{"compound": "Ti2CoMn3O8", "space_group": "I2_12_12_1, No. 24", "method": "PBE+U", "largest spin moment on one atom [μB]": 4.590}
{"compound": "Ba2TaRuO6", "space_group": "P4/mmm", "system": "-3% uniaxial strain along [100]", "method": "rev-vdW-DF2", "density of states within about 0.2 eV of the Fermi level [states/eV per atom]": 0.399, "largest spin moment on one atom [μB]": 0.001}
{"compound": "GaScO3", "space_group": "R32, No. 155", "method": "r2SCAN meta-GGA", "volume [Å³ per atom]": 10.7}
{"compound": "Bi2Te3", "space_group": "R-3m", "method": "DFT-LDA", "bulk modulus [GPa]": 50, "measured": "bulk modulus 28.1 GPa (powder, equation-of-state fit below 3.2 GPa)"}